Calculated properties

| formula | space group | system | theory | result | lab value |
|---|---|---|---|---|---|
| corundum-type indium(III) oxide | R-3c, no. 167 | +6.75% shear, axes [1-100] and [11-20] | DD-RSH-CAM | calculated smallest valence-to-conduction band gap at the same k-point 3.477 eV | unstrained In2O3 (cubic bixbyite, Ia-3): band gap 2.9 eV |
| ordered Mg0.25Hg0.5Zn0.25Te | P-4m2, no. 115 | - | HSE12 | calculated smallest valence-to-conduction band gap at the same k-point 1.438 eV | - |
| beta-TaNO | P21/c | at 5 GPa | HSE06 | calculated smallest valence-to-conduction band gap at the same k-point 3.376 eV | TaNO (P21/c) at ambient pressure: smallest direct gap 2.67 eV (powder, optical) |
| Ac2HfN2S2 | I4/mmm, no. 139 | - | HSE06 | calculated smallest valence-to-conduction band gap at the same k-point 2.047 eV; median ħω of optical transitions 7.136 eV | - |
| post-perovskite magnesium metasilicate | - | under an applied pressure of 3 GPa | HSE06 | calculated smallest valence-to-conduction band gap at the same k-point 7.277 eV; median ħω of optical transitions 15.92 eV | MgSiO3 (enstatite, Pbca) at ambient pressure: band gap 8.8 eV (300 K, normal-incidence specular reflectance) |
| Ne | Fm-3m | at 4 GPa | HSE06+D3 | calculated smallest valence-to-conduction band gap at the same k-point 15.48 eV; shear modulus (VRH average) 7.81 GPa; Hill-averaged Young's modulus 21.08 GPa; C11 28.45 GPa; C12 20.56 GPa; C44 12.32 GPa | Ne (solid, Fm-3m) at ambient pressure: band gap 21.5 eV (4.2 K, exciton absorption series limit) |
| FrK2AgAu2As2 | C2/m, no. 12 | - | r²SCAN0 | calculated smallest valence-to-conduction band gap at the same k-point 2.164 eV; median ħω of optical transitions 4.809 eV | - |
| C18H22P2O4 | P-1, no. 2 | - | MS2 | calculated smallest valence-to-conduction band gap at the same k-point 3.478 eV | - |